Sr2Sc2O5 [P4/mmm], on the lattice of Sr2Lu2O5 by HISS -> calculated smallest direct gap 4.052 eV
ordered Sn₀.₅Ge₀.₅S₀.₅Se₁.₅ [No. 11] by MVS -> calculated smallest direct gap 1.112 eV
Hg₂Be₃Se₃Te₂ [No. 8], +2% [010] uniaxial strain by GW (G0W0 from r2SCAN) -> calculated smallest direct gap 1.675 eV
Sb₂S₇ [No. 2] by HSE06+D3(BJ) -> calculated smallest direct gap 1.993 eV
KLaZrSnO₆ [No. 82], -1% biaxial strain parallel to (110) by PBEsol -> calculated smallest direct gap 3.938 eV
rock-salt YN [No. 225], +1.6% biaxial (110) strain at constant perpendicular cell length by QSGW -> calculated smallest direct gap 1.907 eV; vs measured: unstrained YN (Fm-3m): smallest direct gap = 1.45 eV (powder, optical absorption edge)
TiPt₂Se₆ [No. 12], keeping the SnPt₂Se₆ lattice by HSE06+D3(BJ) -> calculated smallest direct gap 0.916 eV
Ga₈N₂AsP₃Sb₂ [No. 5] by GW (G0W0 from HSE06) -> calculated smallest direct gap 1.772 eV, median energy of the optical transitions 5.012 eV
W2Mo2SeTe7 [P3m1], +2% uniaxial strain along [1-100] by GW (G0W0 from r2SCAN) -> calculated smallest direct gap 0.770 eV
CaSe₂ [No. 15] by B3PW91 -> calculated smallest direct gap 1.779 eV
GaAl₄N₂As₃ [No. 119], under an applied pressure of 12 GPa by HSE06 -> calculated smallest direct gap 0.165 eV
Ge₆SnTe₈ [No. 148], +2.25% [112̄0]/[0001] shear strain by r2SCAN+rVV10 (remark: doubtful: the gap is so narrow that the bands may be crossed or inverted) -> calculated smallest direct gap 0.285 eV
ZnGaSbS [R3m] by r²SCAN -> calculated smallest direct gap 0.212 eV
B3 BeTe, -0.8% biaxial strain parallel to (111) by B3PW91 -> calculated smallest direct gap 4.744 eV; vs measured: unstrained BeTe (F-43m): smallest direct gap = 4.1 eV (298 K)
ordered InSe₀.₅S₀.₅ [No. 160] by PBEsol+D3 -> calculated smallest direct gap 0.427 eV
Hg₃S₂Se [No. 186], under an applied pressure of 2 GPa by B3PW91 -> calculated smallest direct gap 0.292 eV